## Al3GaB2P6 (space group P3m1)
PET-OMAD-S (machine-learned potential) results
atomic volume: 17.3 Å³ per atom

## antiperovskite AlLa3C
DFT-PBEsol results
atomic volume: 27.0 Å³ per atom

## AlTlSb2 (space group I-42d)
PET-MAD-S 1.6 (machine-learned potential) results
atomic volume: 33.2 Å³ per atom

## ScZrAl4 intermetallic (space group F-43m)
DFT (r2SCAN) results
atomic volume: 17.7 Å³ per atom

## AlGa4PAs4 (space group R3m)
DFT-PBEsol results
atomic volume: 22.2 Å³ per atom

## HSbS2 (space group C2/m)
PBEsol+D3(BJ) results
atomic volume: 18.7 Å³ per atom

## lead cadmium selenide (Pb4CdSe5) (space group R-3m)
PET-OMAD-S (machine-learned potential) results
atomic volume: 27.1 Å³ per atom

## LaInO3 (space group P63/mmc), -1% uniaxial strain along [11-20]
DFT-PBEsol results
atomic volume: 15.4 Å³ per atom
measured: unstrained LaInO3 (Pnma): volume = 13.97 Å³/atom (295 K, diffraction)

## Pb5S2Se3 (space group I4/mmm)
r2SCAN+rVV10+SOC results
atomic volume: 27.7 Å³ per atom

## scandium cobalt iridium boride (Sc2Co5IrB4) (space group Cmmm)
DFT (r2SCAN) results
atomic volume: 10.5 Å³ per atom

## CaC2-III (space group C2/m)
hybrid DFT (HSE06) results
atomic volume: 16.2 Å³ per atom
measured: CaC2 (P-1): volume = 16.32 Å³/atom (diffraction)

## TiCsO6Cl (space group P312), under biaxial strain of -1.2% in the (0001) plane
r2SCAN-L results
atomic volume: 15.3 Å³ per atom

## indium gallium phosphide (In2Ga5P7) (space group R3m)
hybrid DFT (HSE06) results
atomic volume: 21.9 Å³ per atom

## Ca2LaTaO6 (space group R-3), +1.6% biaxial strain in the (0001) plane
MACE-MPA-0 (machine-learned potential) results
atomic volume: 15.1 Å³ per atom

## ZrCoZn intermetallic (space group Cmcm), +1.6% strain applied along the [001] axis
OFR2 results
atomic volume: 15.0 Å³ per atom

## zinc-blende ZnSe (space group F-43m)
DFT-PBEsol results
atomic volume: 22.3 Å³ per atom
measured: volume = 22.76 Å³/atom (diffraction)